| formula | space group | case | functional | remark | result | experiment |
|---|---|---|---|---|---|---|
| MnFeBO4 | Pnma, No. 62 | - | PBE+U | - | net moment 0.0 μB/atom | - |
| Sn2SSe | P4/mmm | - | DFT-PBEsol | without LO-TO splitting | top optical phonon 100 cm-1 | - |
| rhombohedral elemental antimony | - | - | DFT-PBEsol | - | volume 30 Å³/atom | volume = 30.21 Å³/atom (299 K, diffraction) |
| BAl2N3 | Immm, No. 71 | - | DFT-PBE | without LO-TO splitting | top optical phonon 789 cm-1 | - |
| MoPAs | Cmc21, No. 36 | +3.6% axial strain along [100] at fixed cross-section | DFT-r2SCAN | - | mean distance to the nearest neighbour 2.370 Å; shortest distance from P to its first shell of neighbours 2.300 Å; longest distance from P to its first shell of neighbours 2.523 Å | - |
| Ni2NCl | P-4m2 | - | PET-OMat-S (machine-learned potential) | - | bulk modulus 78 GPa | - |
| WMoS4 | P-6m2 | +2.25% biaxial strain in the (0001) plane, other dimensions held | PBE+D3(BJ) | - | energy relative to the unstrained cell 15.53 meV/atom; mean in-plane stress, positive in tension 6.085 GPa | - |
| niobium(IV) sulfide (NbS2) | P-3m1, No. 164 | - | PBE+D3(BJ) | - | density of states within about 0.2 eV of the Fermi level 0.538 states/eV per atom; mean Fermi velocity 4.865 10⁵ m/s | - |
| MgZn4CuO6 | P3m1 | on the lattice of MgZn4CdO6 | DFT-PBE | - | net moment 0.0 μB/atom | - |
| K2TaNbO6 | R3m, No. 160 | - | DFT (LDA) | doubtful | mean electron mass 0.49 m_e | - |
| CrFeRh2 | I4/mmm | - | SevenNet-0 (machine-learned potential) | - | shear modulus (Hill average) 40.79 GPa; Young's modulus (Hill average) 114.0 GPa; highest zone-centre vibration of the computed cell 242.6 cm⁻¹; energy relative to the Pmmm order 10.89 meV/atom; Poisson's ratio (Hill average) 0.397 | - |
| zinc telluride (ZnTe) | F-43m, No. 216 | -0.8% strain applied along the [001] axis | DFT-PBE | doubtful | mean electronic relative permittivity 9.115 | unstrained ZnTe (sphalerite, F-43m): electronic permittivity = 7.28 |